Q: What does PBEsol give for Mg2O8Pt3 [R-3m]?
A: The calculated smallest direct gap is 1.756 eV.

Q: What does HSE06@PBE give for the (110) surface plane of O2Sn [I-42d] (d_slab = 6.2 Å)?
A: The calculated smallest direct gap is 3.158 eV.
In experiments on O2Sn (P42/mnm), the band gap is 3.6 eV (n-type).

Q: What does PBE+D3(BJ) give for a nanosheet of MoSeTe [Pm] (1-layer)?
A: The calculated smallest direct gap is 1.330 eV.

Task: estimate the HSE06 result for S2W [P6_3/mmc].
Answer: calculated smallest direct gap 2.325 eV
Experiment gives S2W (P63/mmc) a smallest direct gap of 1.97 eV (spectroscopic ellipsometry).

Q: What does HSE06@PBE give for the (010) surface plane of AlIn2P3 [Imm2] (d_slab = 6.1 Å)?
A: The calculated smallest direct gap is 1.669 eV.

Task: estimate the PBE0@PBE result for the (010) surface of SnSiO4 [P21212] (4.9 Å film).
Answer: calculated smallest direct gap 5.566 eV

Task: estimate the PBE0@PBE result for SSeW [R3m].
Answer: calculated smallest direct gap 2.975 eV
In the lab, SSeW (alloy, P63/mmc) shows an optical gap of 1.77 eV (1 layer, micro-photoluminescence peak).

Task: estimate the HSE06 result for the (11-20) surface of CuPt-ordered GaAlAs2 [R3m] (8.0 Å film).
Answer: calculated smallest direct gap 2.200 eV

Q: What does HSEsol give for the (100) surface plane of GeSi5 [Imm2] (film thickness: 3.9 Å, termination: H)?
A: The calculated smallest direct gap is 2.842 eV.

Q: What does WC give for Cs2I6Zr [Fm-3m]?
A: The calculated smallest direct gap is 1.664 eV.

Task: estimate the PBE result for the (11-20) surface plane of BGaNP [R3m] (d_slab = 9.6 Å).
Answer: calculated smallest direct gap 0.916 eV

Task: estimate the HSE06@PBE result for the (100) surface plane of NbO4Y [P2_1] (d_slab = 10.2 Å).
Answer: calculated smallest direct gap 4.660 eV
Experiment gives bulk NbO4Y (C2/c) an optical gap of 4.3 eV (luminescence excitation spectrum).